Computed values

Sr<sub>2</sub>Ta<sub>2</sub>O<sub>7</sub> (strontium pyrotantalate) [C2/m]; LDA; calculated E<sub>g</sub> (direct) 4.582 eV [measured: Sr2Ta2O7 (Cmcm): band gap = 4.6 eV (powder)]
BaNbO<sub>6</sub>Ta [Cm], uniaxially strained by +0.75% along [001]; HSE06; calculated E<sub>g</sub> (direct) 5.306 eV
Ag<sub>3</sub>NbS<sub>4</sub> [I-43m]; HSE06; calculated E<sub>g</sub> (direct) 2.031 eV
BiLuO<sub>4</sub> [C2/c], in the unit cell of ScBiO<sub>4</sub>; MS2; calculated E<sub>g</sub> (direct) 1.212 eV
ordered Sr<sub>0.5</sub>Ca<sub>0.5</sub>O [I4<sub>1</sub>/amd]; r2SCAN; calculated E<sub>g</sub> (direct) 3.965 eV
AlBO<sub>4</sub>Zn [I-4], pressurized to 4 GPa; HSE06; calculated E<sub>g</sub> (direct) 6.449 eV
ordered In<sub>0.5</sub>Al<sub>0.5</sub>P<sub>0.25</sub>As<sub>0.75</sub> [P3m1], ε<sub>biax</sub> = -1.2% in the (10-10) plane; r2SCAN; calculated E<sub>g</sub> (direct) 1.331 eV
CaSiO3 [Cmcm]; r²SCAN+SOC; calculated E<sub>g</sub> (direct) 4.391 eV
S<sub>5</sub>Sb<sub>4</sub> [P2<sub>1</sub>]; vdW-DF-C09; calculated E<sub>g</sub> (direct) 1.496 eV
SnO<sub>2</sub> (tin dioxide) [Pnma]; r²SCAN50; calculated E<sub>g</sub> (direct) 6.384 eV [measured: SnO2 (tetragonal, P42/mnm): band gap = 3.6 eV]
SrTe [P63/mmc], -1.2% uniaxial strain along [11-20]; evGW0@r²SCAN; calculated E<sub>g</sub> (direct) 3.518 eV [measured: unstrained SrTe (Fm-3m): smallest direct gap = 3.6 eV (optical spectroscopy)]
CsCdCuSe2 [Cmme], on the lattice of CsMgCuSe2; HSE06; calculated E<sub>g</sub> (direct) 3.066 eV
ordered Hg<sub>0.5</sub>Mg<sub>0.5</sub>Se<sub>0.75</sub>Te<sub>0.25</sub> [P-4m2], ε<sub>biax</sub> = -1.6% in the (100) plane; HSE06; calculated E<sub>g</sub> (direct) 0.946 eV; elastic strain energy 3.408 meV/atom; half-trace of the in-plane stress tensor (compression negative) -1.162 GPa
GaAlN2 [P4/nmm], -0.8% biaxial strain in the (001) plane; HSE06; calculated E<sub>g</sub> (direct) 3.807 eV
ordered GaP<sub>0.2</sub>As<sub>0.2</sub>Sb<sub>0.6</sub> [R3m], ε<sub>biax</sub> = -0.8% in the (10-10) plane; r²SCAN0+SOC; calculated E<sub>g</sub> (direct) 0.699 eV; elastic strain energy 1.597 meV/atom; half-trace of the in-plane stress tensor (compression negative) -1.250 GPa
Mg<sub>2</sub>N<sub>3</sub>P [Cmc2<sub>1</sub>], uniaxially strained by -1% along [001]; HSE06; calculated E<sub>g</sub> (direct) 5.821 eV
InKO<sub>2</sub> [P6<sub>3</sub>/mmc]; HSE06; calculated E<sub>g</sub> (direct) 3.814 eV; isotropic shear modulus μ (Hill approximation) 51.59 GPa; E<sub>VRH</sub> 131.9 GPa; elastic modulus C<sub>11</sub> 198.6 GPa; elastic modulus C<sub>12</sub> 78.14 GPa; elastic modulus C<sub>13</sub> 43.23 GPa
PtSSe [R-3m], shear strain of +1.8% between the [1-100] and [0001] directions; HSE06+D3(BJ); calculated E<sub>g</sub> (direct) 1.263 eV; elastic strain energy 0.354 meV/atom; shear stress σ<sub>s</sub> 0.310 GPa
ordered Ga<sub>0.5</sub>Al<sub>0.5</sub>BP<sub>2</sub> [Amm2]; TASK; calculated E<sub>g</sub> (direct) 1.307 eV
ordered In<sub>0.5</sub>Ga<sub>0.5</sub>Se<sub>0.5</sub>Te<sub>0.5</sub> [P3m1], ε<sub>biax</sub> = -1% in the (0001) plane; HSE06+D3; calculated E<sub>g</sub> (direct) 1.057 eV; elastic strain energy 1.749 meV/atom; half-trace of the in-plane stress tensor (compression negative) -0.890 GPa
ordered CdSiAs<sub>0.5</sub>P<sub>1.5</sub> [C2], in the unit cell of Cd<sub>2</sub>Ge<sub>2</sub>AsP<sub>3</sub>; evGW@r²SCAN; calculated E<sub>g</sub> (direct) 2.089 eV
AsLiO<sub>5</sub>Zr [C2/c]; HSE06; calculated E<sub>g</sub> (direct) 5.712 eV
SiTe2 [Ibam], +1.5% biaxial strain in the (001) plane, other dimensions held; r²SCAN+D3(BJ); calculated E<sub>g</sub> (direct) 0.573 eV
ordered Mg<sub>0.5</sub>Cd<sub>0.5</sub>S<sub>0.5</sub>Te<sub>0.5</sub> [R3m], ε<sub>biax</sub> = -1% in the (0001) plane; HSE06; calculated E<sub>g</sub> (direct) 1.520 eV